Computed values

- tetragonal PbTiO3 (P4mm), +2.4% biaxial strain in the (001) plane, other dimensions held: LDA computed electronic band gap 1.67 eV
- hexagonal WMoS2Te2 (P-6m2, No. 187), +4.5% biaxial strain parallel to (0001), zero out-of-plane strain: LDA computed electronic band gap 0.00 eV
- tetragonal Pb2SnTiO6 (P4mm, No. 99), under 12 GPa: GW (G0W0@PBE) computed smallest direct gap 3.670 eV
- trigonal Sr2PH (P3m1, No. 156): PET-OMat-S (machine-learned potential) volume 29.9 A^3/atom
- AgCuAs2Se2 (Pmn21): GGA-PBE ρ 5.474 g cm⁻³, mean distance to the closest neighbouring atom 2.448 angstrom, lattice parameter a 4.059 angstrom, unit cell dimension b 12.25 angstrom, cell length c 5.846 angstrom, mean distance d_avg of the 4 nearest atoms from the Se site 2.513 angstrom
- rhombohedral LiAlSn2O6 (R3, No. 146): MACE-MPA-0 (machine-learned potential) (remark: without LO-TO splitting) maximum zone-center phonon frequency (no LO-TO splitting) 659 cm⁻¹
- LaPt2GeSn (Pmm2): GGA-PBEsol volume 20.7 A^3/atom
- monoclinic ScGaO3 (C2/m, No. 12), uniaxial strain ε = -2% along [100]: PET-OMat-S+D3(BJ) (machine-learned potential) strain energy per atom 2.206 meV/atom, uniaxial stress (+ tensile, − compressive) -2.977 GPa
- GaAlP2 (Cm), -1.2% uniaxial strain along [010]: GGA-PBEsol hole effective mass mh* harmonically averaged over directions 0.339 m0, strain energy per atom 1.241 meV/atom, uniaxial stress (+ tensile, − compressive) -1.626 GPa
- tetragonal Co2GaSn (P4/mmm, No. 123): GGA-PBEsol (remark: doubtful: the average over energy may be far from the value at the Fermi level itself, and can even change the other way) near-Fermi-level density of states (DOS, window half-width ≈ 0.2 eV) 0.467 states/eV per atom, degree of spin polarisation around EF 13.23 %
- orthorhombic HfVSi2 (Pmmm, No. 47): PET-MAD-S 1.6 (machine-learned potential) bulk modulus K 137 GPa
- Ga2SeS (R3m), at 4.5 GPa: PET-OMat-S+D3(BJ) (machine-learned potential) volume 20.7 A^3/atom
- orthorhombic CrNbS4 (Cmmm, No. 65), biaxial ε∥ = -0.75%, (001) plane: LDA near-Fermi-level density of states (DOS, window half-width ≈ 0.2 eV) 0.552 states/eV per atom, degree of spin polarisation around EF 16.15 %, largest atomic spin magnetic moment 2.125 μ_B
- In5Bi3 (I4/mcm), at 4 GPa: r²SCAN lattice parameter a 8.255 angstrom, cell length c 12.59 angstrom, ρ 9.298 g cm⁻³, mean distance to the closest neighbouring atom 3.129 angstrom, minimum first-shell coordination distance d_min of In 3.117 angstrom, distance from indium to the furthest atom in its first coordination sphere 3.800 angstrom [experimental value: In5Bi3 (I4/mcm) at ambient pressure: a = 8.544, c = 12.68 Å (X-ray powder diffraction)]
- monoclinic Mg10GeBi (C2, No. 5), under 3 GPa: GGA-PBE volume 21.5 A^3/atom
- monoclinic scandium(III) oxide (Sc2O3) (C2/m, No. 12), uniaxial [001] strain of -3.6%, laterally clamped: r²SCAN hole effective mass mh* harmonically averaged over directions 2.228 m0, uniaxial stress (+ tensile, − compressive) -10.88 GPa